First-principles data

Formula, Symmetry, Case, experiment, Functional, Remark, Atomic volume [Å3/atom]
ZrNb2C2, Immm, -, -, AM05, -, 13.9
KrF3, P21/c, external pressure of 0.5 GPa, -, rVV10, -, 15.9
Cs4Ca2Cl4IBr3, Amm2, +0.5% uniaxial strain along [010], -, HSE, -, 39.6
Hf2Zr2CN3, R-3m, -, -, vdW-DF-cx, -, 11.9
Ta2Co2AlAs, Pmn21, -, -, MACE-MPA-0 (machine-learned potential), -, 15.7
Sc2AsSb, R-3m, -, -, MACE-MPA-0 (machine-learned potential), -, 23.0
BaCa3Zn2N2As2, Pm, -, -, PET-OMat-S (machine-learned potential), -, 21.9
POCl3, Pmn21, external pressure of 3 GPa, -, r2SCAN+D3(BJ), -, 22.3
cubic Laves phase NpRu2, -, -, volume = 17.20 Å³/atom (diffraction), PET-OMat-S (machine-learned potential), -, 17.3
TlYbO2, R-3m, -, -, r²SCAN, -, 16.1
MgSn5O6, P4mm, -2% equibiaxial strain in (001), -, MACE-MPA-0+D3(BJ) (machine-learned potential), -, 17.6
InGaAlP3, P3m1, -, -, PET-MAD-S 1.6 (machine-learned potential), -, 22.1
Fe2Cr3S8, R3m, -, -, GGA-PBEsol, doubtful, 15.8
wurtzite HgTe, -, -, HgTe (F-43m): volume = 33.70 Å³/atom (diffraction), GGA-PBEsol, -, 34.6
ScGaAl2O6, P-3m1, +1.5% strain applied along the [0001] axis, -, GGA-PBEsol, -, 10.1
AgZn2GaS4, Ama2, -, -, HSE, -, 20.9